Simulation summary

(1 0 0) Al2In3PAs4 surface [Imm2], d_slab = 8.3 Å by r2SCAN+D3(BJ) -> surface energy γ 0.8 J m⁻²
MgMoO4 [P4/nbm] by DFT (PBEsol) -> volume 11 Å³/atom; vs expt.: MgMoO4 (C2/m): volume 13.23 Å³/atom (293 K, diffraction)
NaK2SbO4 [I-4], neutral missing K atom (VK) (site 2 of 2), supercell of 32 atoms by r2SCAN+D3(BJ) -> cell spin magnetic moment 1 μB, highest spin magnetic moment among all atomic sites 0.083 μB
CuIn2PSe2 [I-4m2], Zn substituting for Cu, 1 in 5 by PET-OMAD-S+D3(BJ) (machine-learned potential) -> substitution energy -0.5 eV
Ga2In2SSe3 [Pm], 2D form, 2-layer by r2SCAN+D3(BJ) (remark: doubtful) -> valence band maximum below the vacuum level 6.0 eV
NbScO4 [C2/c] by r2SCAN+D3(BJ) (remark: doubtful) -> mh* (harmonic average over directions) 2.490 m_e
In5PAs4 [I4/mmm], (100) surface, 7.9 Å film by hybrid DFT (HSE06) (remark: doubtful) -> E_vac − EF 4.9 eV
GaS2 [P-1], sheet, 3 layers by r2SCAN+D3(BJ) -> energy of cleavage 0.3 J m⁻²
Cu2Hf [I4/mmm] by SG4 -> electronic density of states near the Fermi level (within about 0.4 eV) 0.435 states/eV per atom
ZrSe3 [P21/m], Ti atom occupying a Se lattice site (TiSe) (site 3 of 3), substituted fraction x = 1/24 by rVV10 -> electronic density of states near the Fermi level (within about 0.4 eV) 0.279 states/eV per atom, spin polarization P close to the Fermi level 14.75 %, cell spin magnetic moment 1.967 μB, highest spin magnetic moment among all atomic sites 0.962 μB
TaW3S5Se3 [Pm], neutral S vacancy (site 5 of 5), 24-atom cell, from the pure elements by r2SCAN+D3(BJ) -> E_form 3.2 eV
Ni5Pt2Fe2Mn [P4mm], Ga atom occupying a Ni lattice site (GaNi) (site 5 of 5), dopant: Ga, 20% by DFT (PBEsol) -> a 2.645 angstrom, lattice constant c 17.32 angstrom, average distance from the dopant site to its 12 nearest neighbors 2.630 angstrom, change in cell volume per atom 1.963 %
Ti2Pt3Se10 [C2/m], sheet, 1 layer by HSE12 -> calculated bandgap 1.1 eV
Rh4CoAl5 [P4/mmm] by MS-PBEl -> electronic density of states near the Fermi level (within about 0.2 eV) 0.222 states/eV per atom, spin polarization P close to the Fermi level 17.68 %, highest spin magnetic moment among all atomic sites 0.655 μB
WTiO5 [Pmm2], Nb atom occupying a W lattice site (NbW), dopant: Nb, 12.5% by DFT (r2SCAN) -> a 3.805 angstrom, lattice constant b 12.59 angstrom, lattice constant c 3.842 angstrom, average distance from the dopant site to its 6 nearest neighbors 1.974 angstrom, change in cell volume per atom 0.276 %
breyite (CaSiO3), Na atom occupying a Ca lattice site (NaCa) (site 3 of 3), substituted fraction x = 1/6 by DSH -> calculated widest gap in the density of states around EF 4.437 eV, calculated HOMO-LUMO gap 4.153 eV, cell spin magnetic moment 1 μB, highest spin magnetic moment among all atomic sites 0.597 μB